Computed values

In experiments on Te2O5 (P21), the density is 5.69 g/cm³.
Q: What does r2SCANh give for Te2O5 (ditellurium pentoxide) in P21?
A: The computed least direct gap is 3.40 eV, the computed band gap with spin-orbit coupling is 3.22 eV, the density is 5.63 g/cm³ and the energy above competing phases is -7 meV/atom.

Q: What does r²SCAN give for a (001)-oriented surface of KTi2NbN4 in P21/m?
A: The surface energy is 0.46 J/m2.

Q: What does r2SCAN+rVV10 give for CsAgTe in Cmcm?
A: The volume is 41.0 Å³/atom.

Q: What does r²SCAN give for a (10-1)-oriented surface of SrLa2TaS6Cl in P21?
A: The surface energy is 0.34 J/m2.

Task: estimate the RPBE result for a (01-11)-oriented surface of ZrCu2P2 in P-3m1.
Answer: adsorption energy of whole H2O in RPBE -0.43 eV

Task: estimate the r²SCAN result for BiMn3(IO3)(SeO3)7 in P1.
Answer: shear modulus 17 GPa and Young's modulus 42 GPa

Task: estimate the r²SCAN result for Ti2AlB2 in Cmmm.
Answer: energy of formation -0.83 eV/atom

Q: What does r²SCAN give for a (0001)-oriented surface of Zr6Hg6C5 in P-3m1 (remark: on (0001), next to Hg)?
A: The barrier to splitting gaseous H2 in r2SCAN is 1.83 eV, the transition-state energy for splitting H2 in r2SCAN is 1.83 eV and the energy of H2's fragments side by side in r2SCAN is 1.44 eV.

Q: What does r²SCAN give for Ta2VCo3 in P63/mmc?
A: The computed band gap is 0.00 eV.

Task: estimate the r²SCAN result for the (111) surface of InAl2BO6 in Pnma (remark: may be polar).
Answer: surface energy 1.62 J/m2

Q: What does r²SCAN give for AgGe23O47 in Pm?
A: The shear modulus is 131 GPa and the Young's modulus is 332 GPa.

When Pr2CuO4 (I4/mmm) is measured, the volume is 13.69 Å³/atom (diffraction).
Task: estimate the r²SCAN result for T′-praseodymium cuprate in I4/mmm.
Answer: volume 14.0 Å³/atom